Compound, Symmetry, Case, Theory, Remark, Result, measured
Au4B4SSe6Te, "P1, No. 1", cell parameters taken from Ag4B4TeSSe6, r²SCAN, -, calculated band gap 1.04 eV, -
perovskite LaNiO3, "R-3c, No. 167", "[1-100] axis strained by +2.4%, remaining dimensions unchanged", LDA, "doubtful: the average over energy may be far from the value at the Fermi level itself, and can even change the other way", density of states within about 0.2 eV of the Fermi level 0.436 states/eV per atom, -
Ag3Sn, Fm-3m, -, r²SCAN, -, density 9.656 g/cm³; mean distance to the nearest neighbour 2.912 Å; lattice constant a 6.726 Å; mean distance from the Ag site to its 8 nearest neighbours 2.912 Å, "Ag3Sn (Cu3Ti type (oP8), Pmmn): density 9.93 g/cm³"
C6H2Cl2O4, "P2_1/c, No. 14", pressurized to 3 GPa, PET-OMat-S+D3(BJ) (machine-learned potential), without LO-TO splitting, highest zone-center phonon frequency 2774 cm⁻¹, -
η-AuSn4, "Ccce, No. 68", uniaxial strain ∥ [010]: +3%, r²SCAN, -, volume 25.8 Å³ per atom, unstrained AuSn4 (Aea2): volume 24.84 Å³/atom (diffraction)
tin disulfide, "P-6m2, No. 187", -, GW (G₀W₀@r2SCAN), -, onset of strong absorption (10 per μm) 2.642 eV; reflectance at 589 nm 26.02 %; refractive index at 589 nm 3.074; refractive index at 193 nm 2.990; extinction coefficient at 193 nm 1.668, "SnS2 (P-3m1): refractive index 2.16 (at 589 nm, least principal value)"
Au4Ti, "I4/m, No. 87", biaxially strained by -1% in the (001) plane, LDA, -, calculated band gap 0.00 eV, -
As2CoO6, "P-31m, No. 162", -, SevenNet-l3i5 (machine-learned potential), -, shear modulus (Hill average) 61.91 GPa; Young's modulus (Hill average) 162.1 GPa; elastic constant C11 297.5 GPa; elastic constant C12 144.3 GPa; elastic constant C13 65.86 GPa; elastic constant C33 190.3 GPa, -
Al2F8Hf, "C2/m, No. 12", -, GLLB-SC, doubtful, mean electron effective mass 8.81 electron masses, -
cubic indium germanate, -, uniaxial strain ∥ [110]: -1.2%, HSE06, -, "calculated smallest direct gap 3.226 eV; energy relative to the unstrained cell 1.154 meV/atom; uniaxial stress, positive in tension -2.836 GPa", unstrained In2Ge2O7 (C2/m): band gap 4.43 eV
GeIn2MgO8Tl2, "Cm, No. 8", -, GAM, doubtful, mean electron effective mass 1.67 electron masses, -
Ta3Au2, I4/mmm, -, AM05, doubtful: it includes the strain energy of another functional's geometry, formation energy -0.16 eV per atom, -
Ca2MgRhO6, R-3, -3.6% biaxial strain in the (0001) plane, HSE06, not the ground state, calculated band gap 0.88 eV, -
OSn3Zr, "Pm-3m, No. 221", -, vdW-DF2, -, calculated band gap 0.00 eV, -
Ag2AlAuSc4, "R-3m, No. 166", -, AM05, -, calculated band gap 0.00 eV, -
AlCdPt2, "P4/mmm, No. 123", cell parameters taken from MgPt2Al, GGA-PBEsol, -, elastic Debye temperature 276.5 K, -
LiS3Ta, "Pnma, No. 62", biaxially strained by +2% in the (010) plane, GGA-PBEsol, -, mean electron effective mass 0.58 electron masses, -
AlCoSi, "Pnma, No. 62", -, GGA-PBEsol, -, volume 13.2 Å³ per atom, -
Ta2IrAl3, P63/mmc, at 4 GPa, AM05, -, density of states within about 0.4 eV of the Fermi level 0.514 states/eV per atom, -
Br6KV2, "P-31m, No. 162", ferromagnetic order, vdW-DF-cx, -, volume 30.3 Å³ per atom, -
cooperite (platinum(II) sulfide), -, -, GGA-PBEsol, -, volume 18.3 Å³ per atom, volume 18.36 Å³/atom (diffraction)
Ca2N2Cl, C2/c, -, PET-MAD-S 1.6 (machine-learned potential), -, formation energy -1.40 eV per atom, -
C6H4INO2, "P-1, No. 2", pressurized to 1.5 GPa, M08-HX, -, calculated band gap 5.88 eV, -
Au4CuIn4, "I-42m, No. 121", -, HSE06, -, calculated band gap 0.00 eV, -